Zr2Ga in No. 140 / revTPSS / ΔHf -0.5 eV per atom [experiment: formation enthalpy -160.2 kJ/mol, or -0.5535 eV/atom (powder, high-temperature direct synthesis calorimetry)]
Mg7Si4O14(OH)2 in No. 5 / HSEsol / ΔHf -2.8 eV per atom
Ti3GeC2 in No. 194 / revPBE+D3 / ΔHf -0.9 eV per atom
full-Heusler Ru2VGe / DFT-PBE / ΔHf -0.3 eV per atom
Re3B in No. 63 / r2SCAN+rVV10, corrected for spin-orbit coupling / ΔHf -0.2 eV per atom
spinel MnFe2O4 in Fd-3m / r2SCAN+rVV10 / ΔHf -1.8 eV per atom [experiment: formation enthalpy -1226.3 kJ/mol (298 K)]
TeCl4 in C2/c / r2SCANh / ΔHf -0.7 eV per atom [experiment: formation enthalpy -326.4 kJ/mol (298 K)]
Pb4Ga4GeS12 in P-421c / r2SCAN, corrected for spin-orbit coupling / ΔHf -0.7 eV per atom
antifluorite Be2C / DFT (r2SCAN) / ΔHf -0.3 eV per atom [experiment: formation enthalpy -28 kcal/mol, or -0.405 eV/atom (cubic)]
Ca4LaO(BO3)3 in No. 8 / BLYP / ΔHf -3.1 eV per atom
orthorhombic As2O5 / optB86b-vdW / ΔHf -1.2 eV per atom [experiment: formation enthalpy -221.1 kcal/mol (298 K)]
AlB2-type MgB2 in No. 191 / optB86b-vdW / ΔHf -0.2 eV per atom [experiment: formation enthalpy -51.5 kJ/mol (calorimetry)]
Tl2CdSnSe4 in I-42m / AM05 / ΔHf -0.4 eV per atom
Ta4AlC3 in No. 194 / DFT (LDA) / ΔHf -0.7 eV per atom
Ba2YCu3O7 in Pmmm / r2SCANh / ΔHf -2.1 eV per atom [experiment: formation enthalpy -2660 kJ/mol (solution calorimetry)]
Ruddlesden–Popper Sr3Ti2O7 in I4/mmm / DFT-PBE / ΔHf -3.1 eV per atom
Re2C in No. 194 / PBE0 / ΔHf -0.1 eV per atom
orthorhombic SrPbO3 in Pnma / revPBE+D3 / ΔHf -1.8 eV per atom [experiment: formation enthalpy -949.4 kJ/mol, or -1.968 eV/atom (powder, 298.15 K, isoperibol solution calorimetry in 6M HCl)]
SbSeI in No. 62 / PBE+D3 / ΔHf -0.3 eV per atom [experiment: formation enthalpy -22.3 kcal/mol (vapour pressure measurement)]
tetragonal BiOCl / r2SCANh / ΔHf -1.4 eV per atom [experiment: formation enthalpy -87.7 kcal/mol (298 K)]
inverse spinel CoFe2O4 in No. 74 / hybrid DFT (HSE06) / ΔHf -1.7 eV per atom [experiment: CoFe2O4 (Fd-3m): formation enthalpy -1087.8 kJ/mol]
Na2Ti2Sb2O in No. 139 / r2SCAN+D3 / ΔHf -1.3 eV per atom
fergusonite SmNbO4 / r2SCAN+rVV10 / ΔHf -3.5 eV per atom
HgSb4S8 in No. 15 / RPBE (remark: it relaxed far from the starting structure) / ΔHf -0.2 eV per atom